DFT results

We ran HSE06+BSE on Mg3P2O8 [Cmce] and found that its binding energy of the lowest zero-momentum exciton is 0.903 eV and its RI at 589 nm (incl. excitons) is 1.707. Measurements on Mg3P2O8 (farringtonite, P21/c) find a refractive index of 1.559 (at 589 nm, greatest principal value).
We ran r2SCAN on Cu2CdGeSe2Te2 [Fmm2] (remark: doubtful: the gap is so narrow that the bands may be crossed or inverted) and found that its calculated smallest valence-to-conduction band gap at the same k-point is 0.017 eV.
We ran PBEsol on Ba2Mo2CO5 [P4/mmm] and found that its bulk modulus B is 189 GPa.
We ran PBEsol on LiCd2InSe4 [I-42m] (+3% biaxial strain in the (001) plane, other dimensions held) and found that its electron effective mass m* is 0.12 m0.
We ran PBEsol on LaZn3Al [I4mm] and found that its electronic density of states near the Fermi level (within about 0.2 eV) is 0.441 states/eV per atom.
We ran r2SCAN on W4Ni [I4/m] (-2% biaxial strain in the (001) plane) and found that its volume per atom is 14.8 A^3/atom.
When TaMoCN [P3m1] (-0.5% biaxial strain in the (0001) plane) is calculated with r2SCAN, the strain component in the direction normal to (0001) is 0.228 %.
We ran r²SCAN+rVV10 on InGaAl4Se6 [Cm] (+1.12% shear strain between [010] and [001]) and found that its hole effective mass (harmonic mean over directions) is 1.353 m0.
We ran r²SCAN+rVV10 on SiSe2 [Ibam] (+1.5% uniaxial strain along [100], other dimensions held) and found that its calculated Eg is 2.32 eV. When unstrained SiSe2 (phase not stated) is measured, the band gap is 2.4 eV.
When CsCoCl3 [P6_3/mmc] (+0.75% biaxial strain in the (0001) plane) is calculated with PBEsol, the electronic density of states near the Fermi level (within about 0.2 eV) is 0.877 states/eV per atom, the spin polarisation near the Fermi level is -97.70 %, the largest local magnetic moment (spin contribution) is 2.434 Bohr magnetons, the strain energy is 0.221 meV/atom and the average of the two in-plane principal stresses (tension taken as positive) is 0.286 GPa. As measured, CsCoCl3 (P63/mmc) has an ordered moment of 3.11 μB (for Co, extrapolated to 0 K, by neutron diffraction, on a single crystal).
We ran r2SCAN on YPd2Mg3 [P6/mmm] and found that its ρ_calc is 5.194 g cm⁻³, its mean nearest-neighbor separation is 2.799 Å, its lattice parameter along the a axis is 5.667 Å, its c is 4.307 Å and its avg. NN distance at the Pd site (6 neighbors) is 2.704 Å.
We ran TPSS on SnTaMoS6 [P3m1] and found that its calculated Eg is 0.00 eV.